PBE0 predicts that MgAlInPbO6 (R3) has a theoretical smallest direct gap of 3.811 eV.
HSE gives Ca4Al2Ge2AsP (Pm) (on the lattice of Sr4Al2Ge2AsP) a theoretical smallest direct gap of 1.049 eV and a median energy of the optical transitions of 2.841 eV.
HSE gives cubic Ca2HgSn (Fm-3m, No. 225) a theoretical smallest direct gap of 0.272 eV.
SCAN0 gives rhombohedral Sc6WO12 (R-3, No. 148) (+2% axial strain in the [1-100] direction) a theoretical smallest direct gap of 5.814 eV.
HSE gives Bi3O4Br (P4/mmm) a theoretical smallest direct gap of 2.668 eV and a hole mass (harmonic mean over directions) of 3.233 m_e.
HSE06+D3 predicts that triclinic C2H8Cl2N4S2Zn (P-1, No. 2) has a theoretical smallest direct gap of 5.154 eV.
GGA-PBEsol gives Ba3Pb5O8 (I4mm) a theoretical smallest direct gap of 1.876 eV.
optB88-vdW predicts that rhombohedral HgSiCl6 (R-3, No. 148) has a theoretical smallest direct gap of 1.755 eV.
LAK predicts that C6H18B3Cl6N3Ge3 (R3c) has a theoretical smallest direct gap of 5.312 eV.
GGA-PBEsol gives YbSe (Pm-3m) (on the lattice of PuSe) (remark: 4f levels left out) a theoretical smallest direct gap of 0.152 eV.
GW (G0W0@r2SCAN) predicts that tetragonal BeCdSiO4 (I-4, No. 82) (fixed BeCdGeO4 cell) has a theoretical smallest direct gap of 5.456 eV.
HSE predicts that monoclinic CuNbO3 (C2/m, No. 12) has a theoretical smallest direct gap of 2.266 eV. Experimentally, it has a smallest direct gap of 2.09 eV (powder, diffuse reflectance).
AM05 predicts that tetragonal Sn2TiO4 (P42/mbc, No. 135) (-3% axial strain in the [110] direction) has a theoretical smallest direct gap of 1.040 eV. When unstrained Sn2TiO4 (P42/mbc) is measured, the band gap is 1.5 eV (powder, surface photovoltage spectroscopy).
evGW@r2SCAN predicts that monoclinic SnSi5N8 (Pm, No. 6) has a theoretical smallest direct gap of 5.668 eV and a median energy of the optical transitions of 12.05 eV.
HSE gives In5AlP4Sb2 (Cm) a theoretical smallest direct gap of 0.451 eV.
HSE06@PBE gives Ba2BiTaO6 (Pmm2) (-2% uniaxial strain along [010]) a theoretical smallest direct gap of 3.394 eV. When Ba2BiTaO6 (R-3) is measured, the band gap is 3.2 eV (film, 40 nm, optical absorption).